Ta₃W₄Cr in P4/mmm / DFT (r2SCAN) (remark: metallic, and in good metals electrons carry most of the heat) / bulk-to-shear modulus ratio: 2.70 / longitudinal wave speed cL: 4.81 km s⁻¹ / vt: 2.39 km s⁻¹ / mean sound speed: 2.69 km s⁻¹ / θ_Debye: 317 K / minimum lattice contribution to the thermal conductivity: 0.84 W/(m K)
Ag₅TeO₄ in C2/m / DFT (r2SCAN) (remark: metallic, and in good metals electrons carry most of the heat) / bulk-to-shear modulus ratio: 3.16 / longitudinal wave speed cL: 4.05 km s⁻¹ / vt: 1.91 km s⁻¹ / mean sound speed: 2.15 km s⁻¹ / θ_Debye: 261 K / minimum lattice contribution to the thermal conductivity: 0.73 W/(m K)
SrPo in Fm-3m / r2SCAN+rVV10 / bulk-to-shear modulus ratio: 1.59 / longitudinal wave speed cL: 3.11 km s⁻¹ / vt: 1.82 km s⁻¹ / mean sound speed: 2.02 km s⁻¹ / θ_Debye: 176 K / minimum lattice contribution to the thermal conductivity: 0.32 W/(m K)
Ca₂MnAlSe₅ in Cmc2₁ / DFT (r2SCAN) (remark: metallic, and in good metals electrons carry most of the heat) / bulk-to-shear modulus ratio: 2.26 / longitudinal wave speed cL: 4.04 km s⁻¹ / vt: 2.13 km s⁻¹ / mean sound speed: 2.39 km s⁻¹ / θ_Debye: 247 K / minimum lattice contribution to the thermal conductivity: 0.56 W/(m K)
Ti₂Mn₃Ge in P6₃/mmc / DFT (r2SCAN) (remark: metallic, and in good metals electrons carry most of the heat) / bulk-to-shear modulus ratio: 1.04 / longitudinal wave speed cL: 5.79 km s⁻¹ / vt: 3.76 km s⁻¹ / mean sound speed: 4.13 km s⁻¹ / θ_Debye: 508 K / minimum lattice contribution to the thermal conductivity: 1.3 W/(m K)
Mg5Al2Sn in I4/mcm / DFT (r2SCAN) (remark: metallic, and in good metals electrons carry most of the heat) / bulk-to-shear modulus ratio: 4.65 / longitudinal wave speed cL: 4.57 km s⁻¹ / vt: 1.87 km s⁻¹ / mean sound speed: 2.11 km s⁻¹ / θ_Debye: 225 K / minimum lattice contribution to the thermal conductivity: 0.59 W/(m K)
V₃Co₄Ga in P4/mmm / DFT (r2SCAN) (remark: metallic, and in good metals electrons carry most of the heat) / bulk-to-shear modulus ratio: 2.09 / longitudinal wave speed cL: 6.52 km s⁻¹ / vt: 3.52 km s⁻¹ / mean sound speed: 3.93 km s⁻¹ / θ_Debye: 513 K / minimum lattice contribution to the thermal conductivity: 1.4 W/(m K)
Sr₆Pd₅O₁₅ in C2 / DFT (r2SCAN) / bulk-to-shear modulus ratio: 2.69 / longitudinal wave speed cL: 4.96 km s⁻¹ / vt: 2.48 km s⁻¹ / mean sound speed: 2.78 km s⁻¹ / θ_Debye: 345 K / minimum lattice contribution to the thermal conductivity: 0.96 W/(m K)
Zn2InRuO6 in C2/c / DFT (r2SCAN) / bulk-to-shear modulus ratio: 3.01 / longitudinal wave speed cL: 6.07 km s⁻¹ / vt: 2.91 km s⁻¹ / mean sound speed: 3.27 km s⁻¹ / θ_Debye: 427 K / minimum lattice contribution to the thermal conductivity: 1.3 W/(m K)
LaBiO4 in P21/c / DFT (r2SCAN) / bulk-to-shear modulus ratio: 2.29 / longitudinal wave speed cL: 5.10 km s⁻¹ / vt: 2.68 km s⁻¹ / mean sound speed: 2.99 km s⁻¹ / θ_Debye: 362 K / minimum lattice contribution to the thermal conductivity: 0.96 W/(m K)
La₂Ta₂O₅Se₂ in I4/mmm / DFT (r2SCAN) (remark: metallic, and in good metals electrons carry most of the heat) / bulk-to-shear modulus ratio: 1.91 / longitudinal wave speed cL: 4.86 km s⁻¹ / vt: 2.70 km s⁻¹ / mean sound speed: 3.00 km s⁻¹ / θ_Debye: 342 K / minimum lattice contribution to the thermal conductivity: 0.84 W/(m K)
MgFeTi₄O₁₀ in Amm2 / r2SCAN+U / bulk-to-shear modulus ratio: 2.50 / longitudinal wave speed cL: 8.44 km s⁻¹ / vt: 4.31 km s⁻¹ / mean sound speed: 4.83 km s⁻¹ / θ_Debye: 636 K / minimum lattice contribution to the thermal conductivity: 1.9 W/(m K)
Ca4In3Ge4 in C2/m / DFT (r2SCAN) (remark: metallic, and in good metals electrons carry most of the heat) / bulk-to-shear modulus ratio: 1.77 / longitudinal wave speed cL: 4.20 km s⁻¹ / vt: 2.38 km s⁻¹ / mean sound speed: 2.65 km s⁻¹ / θ_Debye: 272 K / minimum lattice contribution to the thermal conductivity: 0.59 W/(m K)
ZrTiSb₂ in P2₁ / DFT (r2SCAN) (remark: metallic, and in good metals electrons carry most of the heat) / bulk-to-shear modulus ratio: 1.88 / longitudinal wave speed cL: 4.99 km s⁻¹ / vt: 2.78 km s⁻¹ / mean sound speed: 3.10 km s⁻¹ / θ_Debye: 333 K / minimum lattice contribution to the thermal conductivity: 0.76 W/(m K)
PrZnGa in P6₃/mmc / DFT (r2SCAN) (remark: metallic, and in good metals electrons carry most of the heat) / bulk-to-shear modulus ratio: 1.34 / longitudinal wave speed cL: 4.56 km s⁻¹ / vt: 2.79 km s⁻¹ / mean sound speed: 3.08 km s⁻¹ / θ_Debye: 325 K / minimum lattice contribution to the thermal conductivity: 0.71 W/(m K)
MnFePt₂ in P4/mmm / DFT (r2SCAN) (remark: metallic, and in good metals electrons carry most of the heat) / bulk-to-shear modulus ratio: 2.08 / longitudinal wave speed cL: 4.70 km s⁻¹ / vt: 2.55 km s⁻¹ / mean sound speed: 2.84 km s⁻¹ / θ_Debye: 349 K / minimum lattice contribution to the thermal conductivity: 0.93 W/(m K)
NiGe in P6₃/mmc / DFT (r2SCAN) (remark: metallic, and in good metals electrons carry most of the heat) / bulk-to-shear modulus ratio: 2.73 / longitudinal wave speed cL: 5.39 km s⁻¹ / vt: 2.68 km s⁻¹ / mean sound speed: 3.00 km s⁻¹ / θ_Debye: 373 K / minimum lattice contribution to the thermal conductivity: 1.0 W/(m K)
PdSn₅ in I4/mcm / DFT (r2SCAN) (remark: metallic, and in good metals electrons carry most of the heat) / bulk-to-shear modulus ratio: 4.32 / longitudinal wave speed cL: 3.12 km s⁻¹ / vt: 1.31 km s⁻¹ / mean sound speed: 1.48 km s⁻¹ / θ_Debye: 150 K / minimum lattice contribution to the thermal conductivity: 0.37 W/(m K)
FeIr₃Al₂ in P4/mmm / DFT (r2SCAN) (remark: metallic, and in good metals electrons carry most of the heat) / bulk-to-shear modulus ratio: 2.01 / longitudinal wave speed cL: 5.45 km s⁻¹ / vt: 2.98 km s⁻¹ / mean sound speed: 3.32 km s⁻¹ / θ_Debye: 416 K / minimum lattice contribution to the thermal conductivity: 1.1 W/(m K)
Ba₂NdNbO₆ in Fm3̄m / DFT (r2SCAN) / bulk-to-shear modulus ratio: 2.19 / longitudinal wave speed cL: 6.01 km s⁻¹ / vt: 3.20 km s⁻¹ / mean sound speed: 3.58 km s⁻¹ / θ_Debye: 422 K / minimum lattice contribution to the thermal conductivity: 1.1 W/(m K)
Cr₉CoB₆ in I4/m / DFT (r2SCAN) (remark: metallic, and in good metals electrons carry most of the heat) / bulk-to-shear modulus ratio: 1.07 / longitudinal wave speed cL: 8.30 km s⁻¹ / vt: 5.36 km s⁻¹ / mean sound speed: 5.88 km s⁻¹ / θ_Debye: 837 K / minimum lattice contribution to the thermal conductivity: 2.4 W/(m K)
Tm₈CoIn₃ in P6₃mc / DFT (r2SCAN) (remark: metallic, and in good metals electrons carry most of the heat) / bulk-to-shear modulus ratio: 1.63 / longitudinal wave speed cL: 3.39 km s⁻¹ / vt: 1.97 km s⁻¹ / mean sound speed: 2.19 km s⁻¹ / θ_Debye: 221 K / minimum lattice contribution to the thermal conductivity: 0.47 W/(m K)
AgC6F5 in Cmcm / r2SCAN+rVV10 / bulk-to-shear modulus ratio: 2.47 / longitudinal wave speed cL: 3.22 km s⁻¹ / vt: 1.65 km s⁻¹ / mean sound speed: 1.85 km s⁻¹ / θ_Debye: 237 K / minimum lattice contribution to the thermal conductivity: 0.67 W/(m K)
Hf₂Ni₃Pt₃ in Pmmm / DFT (r2SCAN) (remark: metallic, and in good metals electrons carry most of the heat) / bulk-to-shear modulus ratio: 2.12 / longitudinal wave speed cL: 4.77 km s⁻¹ / vt: 2.57 km s⁻¹ / mean sound speed: 2.86 km s⁻¹ / θ_Debye: 350 K / minimum lattice contribution to the thermal conductivity: 0.93 W/(m K)
YB₃O₆ in Ibam / DFT (r2SCAN) / bulk-to-shear modulus ratio: 2.49 / longitudinal wave speed cL: 7.97 km s⁻¹ / vt: 4.08 km s⁻¹ / mean sound speed: 4.57 km s⁻¹ / θ_Debye: 636 K / minimum lattice contribution to the thermal conductivity: 2.0 W/(m K)
LaPtSi in P213 / DFT (r2SCAN) (remark: metallic, and in good metals electrons carry most of the heat) / bulk-to-shear modulus ratio: 3.98 / longitudinal wave speed cL: 4.11 km s⁻¹ / vt: 1.78 km s⁻¹ / mean sound speed: 2.01 km s⁻¹ / θ_Debye: 212 K / minimum lattice contribution to the thermal conductivity: 0.54 W/(m K); vs measured: LaPtSi (tetragonal, ordered derivative of alpha-ThSi2 type, I41md): Debye temperature 250 K (ceramic, calorimetric, specific heat)
C₇H₁₄O₂Cl₂ in P1 / r2SCAN+rVV10 / bulk-to-shear modulus ratio: 2.35 / longitudinal wave speed cL: 4.00 km s⁻¹ / vt: 2.09 km s⁻¹ / mean sound speed: 2.34 km s⁻¹ / θ_Debye: 330 K / minimum lattice contribution to the thermal conductivity: 1.0 W/(m K)
ZrPd₆Zn in P4/mmm / DFT (r2SCAN) (remark: metallic, and in good metals electrons carry most of the heat) / bulk-to-shear modulus ratio: 3.13 / longitudinal wave speed cL: 4.82 km s⁻¹ / vt: 2.28 km s⁻¹ / mean sound speed: 2.56 km s⁻¹ / θ_Debye: 307 K / minimum lattice contribution to the thermal conductivity: 0.85 W/(m K)
Ti₈C₃N₂ in C2/m / DFT (r2SCAN) (remark: metallic, and in good metals electrons carry most of the heat) / bulk-to-shear modulus ratio: 1.55 / longitudinal wave speed cL: 8.43 km s⁻¹ / vt: 4.96 km s⁻¹ / mean sound speed: 5.50 km s⁻¹ / θ_Debye: 714 K / minimum lattice contribution to the thermal conductivity: 1.9 W/(m K)
farringtonite-type Co3(PO4)2 in P21/c / r2SCAN+U / bulk-to-shear modulus ratio: 2.51 / longitudinal wave speed cL: 5.93 km s⁻¹ / vt: 3.03 km s⁻¹ / mean sound speed: 3.39 km s⁻¹ / θ_Debye: 437 K / minimum lattice contribution to the thermal conductivity: 1.3 W/(m K)
C8H6N2O2 in P-1 / r2SCAN+rVV10 / bulk-to-shear modulus ratio: 2.51 / longitudinal wave speed cL: 3.98 km s⁻¹ / vt: 2.03 km s⁻¹ / mean sound speed: 2.28 km s⁻¹ / θ_Debye: 319 K / minimum lattice contribution to the thermal conductivity: 0.99 W/(m K)
C10H15N3O8 in P1 / r2SCAN+rVV10 / bulk-to-shear modulus ratio: 2.62 / longitudinal wave speed cL: 4.72 km s⁻¹ / vt: 2.37 km s⁻¹ / mean sound speed: 2.66 km s⁻¹ / θ_Debye: 392 K / minimum lattice contribution to the thermal conductivity: 1.3 W/(m K)